Calculated properties

* InAlB2P4 (Pmm2): evGW@r²SCAN computed E_g (direct) 1.395 eV
* Se₃Sn₂Sr (P3̄m1, no. 164), cell parameters taken from CaSn₂Se₃: HSE computed E_g (direct) 0.595 eV
* wurtzite BP (P63mc), -1.6% uniaxial strain along [11-20]: vdW-DF3-opt2 computed E_g (direct) 2.589 eV; vs lab value: BP (F-43m): smallest direct gap = 4.25 eV (film, photo- and electroreflectance)
* Al₅As₄In₂P₃ (R3m, no. 160), uniaxially strained by -3% along [0001]: MGGAC computed E_g (direct) 2.651 eV
* Cd₂Se₃Zn (I4̄m2, no. 119), at 6 GPa: r²SCAN0 computed E_g (direct) 2.873 eV; vs lab value: Cd2Se3Zn (alloy, P63mc) at ambient pressure: band gap = 1.99 eV (295 K, photoluminescence)
* Mg₄S₄SeTeZn₂ (Cm, no. 8), [001]–[010] shear strain: +3%: M06-HF computed E_g (direct) 7.846 eV
* TiSiC2 (P-4m2), -1% uniaxial strain along [001]: evGW0@r²SCAN computed E_g (direct) 1.007 eV
* H₂PbRb (C2, no. 5): GGA-PBEsol computed E_g (direct) 1.669 eV
* ordered Hg₀.₂₅Cd₀.₇₅S₀.₂₅Te₀.₇₅ (P3m1, no. 156), cell parameters taken from HgZn₃STe₃: HSE12 computed E_g (direct) 1.079 eV
* MgO₄S (Pmn2₁, no. 31): r²SCANh computed E_g (direct) 7.868 eV
* CsKRb2Mg4P4 (I4mm), +1% biaxial strain in the (100) plane: evGW@r²SCAN computed E_g (direct) 2.861 eV
* ordered Ga₀.₅Al₀.₅Sb (R3m, no. 160), ε_biax = +2.4% in the (0001) plane, all other strains zero: HSE computed E_g (direct) 0.505 eV
* In₂MgSe₄ (P4̄2m, no. 111): revPBE0 computed E_g (direct) 2.751 eV
* h-BN, ε_biax = +2.4% in the (0001) plane, all other strains zero: LDA (VWN) computed E_g (direct) 4.240 eV; vs lab value: BN (hexagonal (layered), P63/mmc): smallest direct gap = 6.42 eV (film, 300 K, photocurrent excitation spectroscopy)
* Cd₂Hg₂S₅Sn (Imm2, no. 44): HSE computed E_g (direct) 1.203 eV
* InN₃Sc₂ (P3̄m1, no. 164), ε_biax = -3.6% in the (0001) plane, all other strains zero: evGW@r²SCAN computed E_g (direct) 3.485 eV